DFT results

* α-quartz SiO₂, at 8 GPa: PBEsol a-axis length 4.654 Å, c-axis lattice parameter 5.251 Å, density 3.038 g/cm3, mean nearest-neighbour distance 1.613 Å, shortest Si–neighbor distance in the first coordination shell 1.613 Å, longest Si bond length in the first coordination shell 1.622 Å [experiment: SiO2 (low quartz (trigonal), P3121) at ambient pressure: a = 4.91, c = 5.4 Å (low-temperature form, called beta in source); SiO2 (α-quartz (low quartz), P3121) at ambient pressure: density = 2.65 g/cm³]
* fcc Pd, +1.5% biaxial strain in the (001) plane: r²SCAN cell volume per atom 15.0 Å³ per atom [experiment: unstrained Pd (Fm-3m): volume = 14.71 Å³/atom (diffraction)]
* L10 PtZn: r²SCAN mean density of states in a window of roughly ±0.2 eV centred on EF 0.206 states/eV per atom, Fermi-surface average of vF 11.95 10⁵ m/s, intraband plasma frequency ωp (isotropic average) 7.586 eV, ωp (basal plane) 6.823 eV, Drude plasma energy ħω_p along the c axis 8.920 eV, direction-averaged ρλ 10.81 10⁻¹⁶ Ω m²
* tetragonal barium cadmium oxide BaCdO₂ (P4/mmm): PBEsol density 6.843 g/cm3, mean nearest-neighbour distance 2.559 Å, mean nearest-neighbour (NN) distance of cadmium for a coordination number of 6 2.576 Å, mean nearest-neighbour (NN) distance of barium for a coordination number of 6 2.576 Å
* trigonal ordered Mg₀.₅Zn₀.₅Se (P3m1): LDA elastic constant C13 39.87 GPa, elastic constant C33 105.1 GPa, elastic constant C44 16.16 GPa, Poisson's ratio (Voigt–Reuss–Hill average) 0.346, longitudinal sound velocity vl (polycrystalline) 4.444 km s⁻¹, shear sound speed (polycrystalline) 2.158 km s⁻¹
* Ca2TeSe (P4/mmm): LDA shear sound speed (polycrystalline) 2.688 km s⁻¹, ΘD (elastic) 294.4 K
* ThCr2Si2-type BaCu₂S₂, +3% biaxial strain in the (001) plane: PBEsol (remark: without LO-TO splitting) top zone-centre optical mode 290 1/cm
* cubic ordered Sn₀.₅Ge₀.₅ (F4̄3m): PBEsol longitudinal sound velocity vl (polycrystalline) 4.108 km s⁻¹, shear sound speed (polycrystalline) 2.359 km s⁻¹, ΘD (elastic) 255.2 K
* NbTaMo2 (Fm-3m): PET-MAD-S 1.6 (machine-learned potential) cell volume per atom 16.8 Å³ per atom
* B2 LuAu: PBEsol (remark: doubtful) bulk resistivity at room temperature 18.6 μΩ cm
* trigonal Sr-Al-Ga compound SrAl₂Ga₂ (P3̄m1): PET-MAD-S 1.6 (machine-learned potential) elastic constant C44 29.31 GPa, Poisson's ratio (Voigt–Reuss–Hill average) 0.315, longitudinal sound velocity vl (polycrystalline) 4.244 km s⁻¹, shear sound speed (polycrystalline) 2.205 km s⁻¹, ΘD (elastic) 254.9 K
* half-Heusler NbCoSb: LDA cell volume per atom 16.8 Å³ per atom
* fluorite-type BaF₂, at 7.5 GPa: PBEsol effective mass of electrons 0.47 mₑ
* tetragonal TaSiAs (P4/nmm): PBEsol (remark: without LO-TO splitting) top zone-centre optical mode 429 1/cm [experiment: TaSiAs (P4/nmm): highest zone-centre phonon = 420 cm⁻¹ (nanostructure, Raman)]
* fcc Ir: PBEsol cell volume per atom 14.1 Å³ per atom [experiment: volume = 14.15 Å³/atom (diffraction)]
* rhombohedral MgGeO₂ (R3̄m): HSE06@PBE calculated min. direct gap 2.541 eV
* tetragonal Co-Ga compound CoGa₃ (P4/mmm), on the lattice of CoAl3: vdW-DF-C09 mean density of states in a window of roughly ±0.2 eV centred on EF 0.522 states/eV per atom, Fermi-surface average of vF 5.903 10⁵ m/s
* B2 AuZn (Pm-3m), +0.8% biaxial strain in the (001) plane: LDA calculated E_gap 0.00 eV [experiment: unstrained AuZn (CsCl type, Pm-3m): band gap = 0 eV (a metal, no gap)]
* fluorite-type CuAl₂: PBE mean density of states in a window of roughly ±0.2 eV centred on EF 0.285 states/eV per atom, Fermi-surface average of vF 11.37 10⁵ m/s
* cubic lanthanum scandium nitride La₃ScN (Pm3̄m): r²SCAN density 5.685 g/cm3, mean nearest-neighbour distance 2.804 Å, a-axis length 5.179 Å, mean distance between the scandium site and the 12 closest atoms 3.662 Å
* hcp Cd, at 4 GPa: r²SCAN (remark: doubtful: the cell's symmetry or starting geometry may have kept it from a lower structure) cell volume per atom 20.2 Å³ per atom [experiment: Cd (P63/mmc) at ambient pressure: volume = 21.59 Å³/atom (diffraction)]
* body-centered cubic Rb, +1.6% biaxial strain in the (111) plane: PBEsol cell volume per atom 88.4 Å³ per atom [experiment: unstrained Rb (Im-3m): volume = 88.23 Å³/atom (77 K, diffraction)]
* trigonal strontium silicide SrSi₂ (P3̄m1): r²SCAN ΘD (elastic) 389.9 K [experiment: SrSi2 (P4332): Debye temperature = 380 K (polycrystal, from elastic constants, quoted from Hashimoto et al.)]
* rhombohedral sodium indium selenide NaInSe₂ (R3̄m), at 1 GPa: PBEsol dilatation ΔV/V -2.271 %